First-principles data

Q: What does HISS give for trigonal MgCd2O3 [P3m1, no. 156]?
A: The calculated minimum direct energy gap is 1.815 eV.

Task: estimate the GW (G0W0@r2SCAN) result for tetragonal BaBiSe2F [P4/nmm, no. 129].
Answer: calculated minimum direct energy gap 1.131 eV

As measured, unstrained SrAl2O4 (P21) has an optical gap of 6.5 eV (onset of fundamental absorption in VUV spectra).
Q: What does HSE give for α-SrAl2O4 (-0.5% (010) biaxial strain)?
A: The calculated minimum direct energy gap is 6.079 eV and the median ħω of optical transitions is 13.08 eV.

Experimentally, As2Se3 (phase not stated) has a smallest direct gap of 2.0 eV (single crystal, 300 K, optical absorption).
Q: What does vdW-DF3-opt2 give for As2Se3 [P-3m1]?
A: The calculated minimum direct energy gap is 0.401 eV.

Q: What does HSE give for orthorhombic CdZn2STe2 [C222, no. 21]?
A: The calculated minimum direct energy gap is 0.819 eV.

Q: What does DD-RSH-CAM give for orthorhombic CH2ClI [Pna2_1, no. 33] (2 GPa)?
A: The calculated minimum direct energy gap is 5.359 eV.

Task: estimate the r²SCAN result for rhombohedral MgZnBi4Se8 [R3m, no. 160] (at the lattice parameters of MgZnIn4Se8).
Answer: calculated minimum direct energy gap 0.628 eV

Q: What does SCAN+rVV10 give for triclinic C22H32Se4 [P-1, no. 2]?
A: The calculated minimum direct energy gap is 1.747 eV.

Task: estimate the LDA (VWN) result for rhombohedral SrSnHf2O6 [R3, no. 146].
Answer: calculated minimum direct energy gap 3.002 eV

Task: estimate the N12 result for wurtzite-derived Mg2PN3 (-0.75% uniaxial strain parallel to [001]).
Answer: calculated minimum direct energy gap 4.634 eV

Q: What does HSE06+D3(BJ) give for monoclinic C4H6As10 [P2_1/c, no. 14] (0.5 GPa)?
A: The calculated minimum direct energy gap is 0.589 eV.

Measurements on unstrained Cu2HgSnSe4 (tetragonal, I-42m) find a band gap of 0.17 eV.
Q: What does CAM-B3LYP give for stannite Cu2HgSnSe4 [I-42m, no. 121] (-1.2% (001) biaxial strain)?
A: The calculated minimum direct energy gap is 2.656 eV.

Q: What does rVV10 give for C4HN5 [P21/c] (at 4 GPa)?
A: The calculated minimum direct energy gap is 3.570 eV.

Q: What does r2SCANh give for rhombohedral RaSnCl6 [R-3, no. 148]?
A: The calculated minimum direct energy gap is 4.081 eV.

Task: estimate the r2SCANh result for trigonal W2Mo2SeTe7 [P3m1, no. 156] (+2% strain along [1-100], no Poisson relaxation).
Answer: calculated minimum direct energy gap 0.904 eV

Task: estimate the HSE result for matlockite-type BaFCl.
Answer: calculated minimum direct energy gap 6.816 eV

Task: estimate the M06-SX result for tetragonal Fr2NiH4 [I4/mmm, no. 139].
Answer: calculated minimum direct energy gap 3.024 eV

Q: What does HSE03 give for tetragonal Ca2ScTaO6 [P4/mmm, no. 123]?
A: The calculated minimum direct energy gap is 3.128 eV.

Q: What does PBEsol+SOC give for cubic MgS2 [Pa-3, no. 205]?
A: The calculated minimum direct energy gap is 2.474 eV.

Experiment gives unstrained SrTa2O6 (orthorhombic, Pnma) a band gap of 4.4 eV.
Q: What does r2SCANh give for SrTa2O6 [P-31m] (-1.2% biaxial strain in the (10-10) plane)?
A: The calculated minimum direct energy gap is 5.833 eV.

Task: estimate the GGA-PBEsol result for Ag2SiS3 [Cc].
Answer: calculated minimum direct energy gap 1.280 eV

Q: What does DD-r2SCANH give for orthorhombic AuS2Br [C222_1, no. 20]?
A: The calculated minimum direct energy gap is 1.798 eV.

Q: What does M08-SO give for cubic Rb2LiRhF6 [Fm-3m, no. 225]?
A: The calculated minimum direct energy gap is 8.630 eV.

Q: What does DD-RSH-CAM give for rhombohedral CsRb2Ag3As2 [R-3m, no. 166] (-3% (0001) biaxial strain)?
A: The calculated minimum direct energy gap is 2.183 eV.

Experimentally, SnO2 (P42/mnm) has a band gap of 3.6 eV (300 K, optical).
Q: What does HSE give for anatase-type SnO2 [I41/amd]?
A: The calculated minimum direct energy gap is 3.937 eV.

Q: What does HSE give for cubic Rb2MgZnF6 [Fm-3m, no. 225]?
A: The calculated minimum direct energy gap is 8.088 eV.

Q: What does HSE give for tetragonal Ba3In2O6 [I4/mmm, no. 139] (+0.75% uniaxial strain parallel to [100])?
A: The calculated minimum direct energy gap is 2.803 eV.

Task: estimate the HSE result for tetragonal ZnHgSi2P4 [I-4, no. 82].
Answer: calculated minimum direct energy gap 2.228 eV and directionally averaged hole effective mass (harmonic mean) 0.286 m_e

Q: What does HSE give for orthorhombic Ca3SnF2 [Cmcm, no. 63] (1 GPa)?
A: The calculated minimum direct energy gap is 1.511 eV.

Q: What does r²SCAN give for monoclinic Ir2Sn2SeS [Pc, no. 7] (+1.2% (010) biaxial strain)?
A: The calculated minimum direct energy gap is 0.937 eV.

Q: What does r²SCAN give for tetragonal Cd3S2Se [P-4m2, no. 115]?
A: The calculated minimum direct energy gap is 1.262 eV.

Q: What does DFT-LDA give for rhombohedral LiRhSe2 [R-3m, no. 166]?
A: The calculated minimum direct energy gap is 0.678 eV.